Simulation summary

tetragonal ZnSiO3 in I-4m2
functional: DFT-r2SCAN
volume: 14.8 Å³ per atom
measured: ZnSiO3 (C2/c): volume 11.05 Å³/atom (diffraction)

orthorhombic Sn2PbHg3NaK5 in Amm2
functional: r2SCAN+rVV10
volume: 35.4 Å³ per atom

triclinic AlMoO7P in P1
functional: r2SCAN+rVV10
volume: 14.4 Å³ per atom

Sn2(PO4)Cl in Ama2
functional: r2SCAN+rVV10
volume: 17.3 Å³ per atom
measured: volume 17.37 Å³/atom (diffraction)

cubic Sn3AlMn8Nb4 in Pm-3m
functional: r2SCAN+rVV10
volume: 16.1 Å³ per atom

orthorhombic TiBeSe3 in Cmcm
functional: r2SCAN+rVV10
volume: 21.8 Å³ per atom

monoclinic SnTiO2 in P2/m
functional: r2SCAN+U+rVV10
volume: 14.7 Å³ per atom

orthorhombic Ti5SiSb2 in Pnma
functional: DFT-r2SCAN
volume: 17.7 Å³ per atom

triclinic VNbAl2Te6 in P1
functional: r2SCAN+rVV10
volume: 28.8 Å³ per atom

triclinic MoIn2O3 in P1
functional: DFT-r2SCAN
volume: 15.3 Å³ per atom

cubic Sr3N2 in Ia-3
functional: DFT-r2SCAN
volume: 23.0 Å³ per atom

monoclinic Sc5YN6 in C2/m
functional: DFT-r2SCAN
volume: 11.9 Å³ per atom

orthorhombic Ni4CoLa in Cmmm
functional: DFT-r2SCAN
volume: 14.2 Å³ per atom

trigonal Au2CoTe5 in P-3m1
functional: r2SCAN+rVV10
volume: 24.6 Å³ per atom

NaMoRe2O6 in P-1, no spin
functional: DFT-r2SCAN
volume: 11.7 Å³ per atom

Si3O4 in C222
functional: DFT-r2SCAN
volume: 13.4 Å³ per atom

orthorhombic ZnCu2O2 in Pna21
functional: DFT-r2SCAN
volume: 12.0 Å³ per atom

monoclinic RuPSe in P21/c
functional: r2SCAN+rVV10
volume: 16.3 Å³ per atom

rhombohedral MnBeO3 in R-3
functional: r2SCAN+U
volume: 8.8 Å³ per atom

Sc2GaTiO5 in Cm
functional: r2SCAN+U
volume: 13.3 Å³ per atom

BaZrSnO5 in Amm2
functional: DFT-r2SCAN
volume: 14.1 Å³ per atom

monoclinic ZrCr2MgTe5 in C2/m
functional: r2SCAN+rVV10
volume: 25.9 Å³ per atom

cubic Mo2PN4 in Fd-3m
functional: r2SCAN+rVV10
volume: 9.8 Å³ per atom

monoclinic Sn4CrTi2 in P21/m, no spin
functional: DFT-r2SCAN
volume: 20.0 Å³ per atom